Simulation summary

compound & symmetry & system & theory & remark & result & experiment \\
\hline
orthorhombic HfSiC$_2$ & Cmc2$_1$ & Bi$_\text{Si}$, under +1.5% of biaxial strain in the (10-10) plane (on the ordered crystal's own axes), 1 in 8 & PET-MAD-S 1.6 (machine-learned potential) & - & substitution energy 3.08 eV & - \\
hexagonal CaLaSn & P6$_3$/mmc & Sn$_\text{Ca}^{0}$, 36-atom cell & PBE & - & density of states within about 0.4 eV of the Fermi energy 0.731 states/eV per atom & - \\
alpha-tin & Fd-3m & - & PBEsol & - & V/N 34.9 Å3/atom & volume 34.19 Å³/atom (diffraction) \\
CoP2 & P21/c & (010) surface, 5.5 Å film & PW91 & - & conduction band minimum below the vacuum level 4.83 eV & - \\
hexagonal MnCo(11-20) surface & P-6m2 & 8.5 Å film & PBEsol & doubtful & surface energy γ 3.89 J/m^2 & - \\
fluorite-type cobalt disilicide(111) surface & - & 12.4 Å film & optB86b-vdW & doubtful: it includes the strain energy of another functional's geometry & surface energy γ 1.72 J/m^2 & - \\
orthorhombic Cd$_3$ZnTe$_4$ & Amm2 & - & AM05 & - & formation enthalpy -0.28 eV per atom & - \\
monoclinic In$_3$Ga$_4$AlN$_8$ & Pm & - & GFN1-xTB (tight binding) & - & G$_{Hill}$ 39.47 GPa; E$_{Hill}$ 103.2 GPa; ν$_{VRH}$ 0.307; estimated Vickers hardness (empirical correlation) 5.961 GPa & - \\
Al5As3Sb2 & Cm & - & PET-MAD-S 1.6 (machine-learned potential) & - & G$_{Hill}$ 34.82 GPa; E$_{Hill}$ 87.50 GPa; highest Gamma-point phonon wavenumber of the calculated cell 352.1 1/cm; ν$_{VRH}$ 0.256; estimated Vickers hardness (empirical correlation) 5.258 GPa; longitudinal sound velocity v$_l$ (polycrystalline) 5.194 km s⁻¹ & - \\
monoclinic PtNi$_2$(001) surface & P2/m & 6.3 Å film & vdW-DF-cx & doubtful: it includes the strain energy of another functional's geometry & surface energy γ 2.15 J/m^2 & - \\
BaSrF4 & R-3m & - & PET-MAD-S 1.6 (machine-learned potential) & without LO-TO splitting & maximum zone-center phonon frequency (no LO-TO splitting) 305 1/cm & - \\
TiTaNb2C4 & P4mm & - & r2SCAN+SOC & - & density of states within about 0.4 eV of the Fermi energy 0.320 states/eV per atom & - \\
alpha-MoSi2 & I4/mmm & - & PBEsol & - & a-axis length 3.192 Å; unit-cell parameter c 7.824 Å & a = 3.203, c = 7.887 Å (MoSi2 type) \\
rhombohedral indium monoselenide (InSe) & R3m & 2D sheet, 2 layers & PBE0@PBE & - & conduction band minimum below the vacuum level 4.04 eV & InSe (layered, R3m): electron affinity 4.45 eV (few layers) \\
hexagonal In$_3$GaN$_4$ & P6$_3$mc & - & PBEsol & - & computed E$_{LUMO}$ − E$_{HOMO}$ 0.196 eV & - \\
trigonal AuCuSn$_2$(11-20) surface & P-3m1 & 4.3 Å film & PBE & - & workfunction 4.39 eV & - \\
tetragonal SnGeO$_4$(100) surface & I-4m2 & 7.8 Å film & HSE06@PBE & - & conduction band minimum below the vacuum level 4.83 eV & - \\
orthorhombic Sc$_2$InN$_3$(001) surface & Immm & 4.8 Å film & MACE-MPA-0 (machine-learned potential) & - & surface energy γ 2.89 J/m^2 & - \\
triclinic In$_2$GaAlSb$_4$ & P1 & V$_\text{Al}^{0}$, 32-atom cell & rev-vdW-DF2 & doubtful & net magnetic moment of the simulation cell (spin only) 0.007 Bohr magnetons; largest on-site spin moment 0.001 Bohr magnetons & - \\
orthorhombic BaAg$_2$SnS$_4$(001) surface & I222 & 12.5 Å film & HSE06@PBE & - & ionization energy 5.71 eV & - \\
trigonal selenium (Se) & P3$_1$21 & As$_\text{Se}$, 1 in 27 & PBE+D3(BJ) & - & substitution energy 0.23 eV & - \\
Zr2Ir & I4/mcm & Cu substituting for Ir, 1 in 8 & PBEsol & - & density of states within about 0.4 eV of the Fermi energy 1.157 states/eV per atom & - \\
trigonal ZrSiC$_2$ & P3m1 & V$_\text{C}^{0}$ (next to 4 Zr), 32-atom cell & SCAN & - & computed E$_{LUMO}$ − E$_{HOMO}$ 0.000 eV & - \\
orthorhombic Ge$_2$SiC(100) surface & Pmn2$_1$ & 9.3 Å film & optB86b-vdW & doubtful: it includes the strain energy of another functional's geometry & surface energy γ 1.51 J/m^2 & - \\
C54 titanium digermanide(010) surface & Fddd & 8.7 Å film & PBE+rVV10L & - & density of states within about 0.2 eV of the Fermi energy 0.555 states/eV per atom & - \\
monoclinic Ga$_3$Al$_2$PAs$_4$ & Cm & - & PET-OMat-S (machine-learned potential) & - & V/N 23.1 Å3/atom & - \\
rhombohedral Li$_{16}$TaNbP$_8$O & R3 & Cu$_\text{i}^{0}$, 27-atom cell & PBE & - & computed largest E$_g$ near the Fermi energy 1.483 eV; computed E$_{LUMO}$ − E$_{HOMO}$ 0.000 eV & - \\
H2NiO2 & P-3m1 & - & LDA & - & electron effective mass 1.45 m0 & - \\
CoNiSi4 & P4/mmm & (101) surface, 12.4 Å film & PBEsol & - & workfunction 4.99 eV & - \\
cubic MoOSe & P2$_1$3 & Mo$_\text{Se}^{0}$, 24-atom cell, from the pure elements & rev-vdW-DF2 & doubtful: it includes the strain energy of another functional's geometry & E$_{form}$ 2.29 eV & - \\
HfMoN2 & P-6m2 & (11-20) surface, 7.3 Å film & r²SCAN & - & workfunction 3.14 eV & - \\
tetragonal KNaInAl & I-4m2 & - & PBE & - & density of states within about 0.4 eV of the Fermi energy 0.200 states/eV per atom & - \\